Computed values

When Bi$_{3}$O$_{4}$F [#13] is calculated with r2SCAN, the volume per atom is 18.1 Å³ per atom.
When NpPt [#63] is calculated with r2SCAN, the volume per atom is 23.3 Å³ per atom.
We ran r²SCAN+rVV10 on AuPI$_{3}$ [#2] and found that its volume per atom is 33.4 Å³ per atom.
When C$_{14}$H$_{26}$N$_{4}$ [#2] is calculated with r²SCAN+rVV10, the volume per atom is 7.7 Å³ per atom. In experiments on it, the volume is 8.18 Å³/atom (150 K, diffraction).
When C$_{18}$H$_{12}$N$_{2}$O$_{2}$ [#2] is calculated with r²SCAN+rVV10, the volume per atom is 9.3 Å³ per atom. In experiments on it, the volume is 9.83 Å³/atom (diffraction).
When Ni$_{2}$InS$_{3}$ [#7] is calculated with r2SCAN, the volume per atom is 19.2 Å³ per atom.
We ran r2SCAN on La$_{4}$Ag$_{3}$In [#166] and found that its volume per atom is 28.6 Å³ per atom.
When Mn$_{3}$Pd$_{4}$Zn [#139] is calculated with r2SCAN, the volume per atom is 14.6 Å³ per atom.